## Sn3C3Si2 in P3m1, no. 156
SevenNet-l3i5 (machine-learned potential) results
remark: without LO-TO splitting
top zone-centre optical mode: 1153 cm^-1

## Sr2GaTaO6 in I4/m, +1% biaxial strain in the (001) plane
PBE results
remark: without LO-TO splitting
top zone-centre optical mode: 800 cm^-1

## Ti2AlC MAX phase, under 12 GPa pressure
PBE results
remark: without LO-TO splitting
top zone-centre optical mode: 686 cm^-1

## HfTiS4 in P2/m, +2.25% shear strain between [010] and [001]
CHGNet 0.3.0+D3(BJ) (machine-learned potential) results
remark: without LO-TO splitting
top zone-centre optical mode: 314 cm^-1

## Al4Se3S in P3m1
PET-OMAD-S+D3(BJ) (machine-learned potential) results
remark: without LO-TO splitting
top zone-centre optical mode: 466 cm^-1

## K4BiPO5 in Amm2, no. 38
MACE-MPA-0 (machine-learned potential) results
remark: without LO-TO splitting
top zone-centre optical mode: 987 cm^-1

## MoWS4 in P-6m2
PBE+D3(BJ) results
remark: without LO-TO splitting
top zone-centre optical mode: 467 cm^-1

## wurtzite gallium(III) antimonide in P63mc, no. 186, -1.5% [11-20] uniaxial strain
PBEsol results
remark: without LO-TO splitting
top zone-centre optical mode: 224 cm^-1
expt.: GaSb (F-43m): highest zone-centre phonon = 226 cm⁻¹ (by Raman scattering, on a bulk sample)

## hcp Re in P63/mmc, +1.6% uniaxial strain along [1-100], other dimensions held
EAM (force field) results
remark: without LO-TO splitting
top zone-centre optical mode: 246 cm^-1

## LiCaGa in P-6m2
r²SCAN results
remark: without LO-TO splitting
top zone-centre optical mode: 339 cm^-1

## Nb4AsP3 in C2, no. 5
SevenNet-0 (machine-learned potential) results
remark: without LO-TO splitting
top zone-centre optical mode: 333 cm^-1

## MgZnO2 in P-4m2, no. 115, (001) biaxial strain, ε = +0.5%
PBE results
remark: without LO-TO splitting
top zone-centre optical mode: 515 cm^-1

## TaPbSe2 in P-6m2, no. 187, -3% [11-20] uniaxial strain, lateral dimensions fixed
r²SCAN results
remark: without LO-TO splitting
top zone-centre optical mode: 285 cm^-1

## LiPtIn2 in Fm-3m
optB86b-vdW results
remark: without LO-TO splitting
top zone-centre optical mode: 298 cm^-1

## Co2PtPd2Ni3 in Pmm2
PET-OMat-S (machine-learned potential) results
remark: without LO-TO splitting
top zone-centre optical mode: 241 cm^-1

## zirconium(IV) telluride in P-3m1, no. 164
optB88-vdW results
remark: without LO-TO splitting
top zone-centre optical mode: 209 cm^-1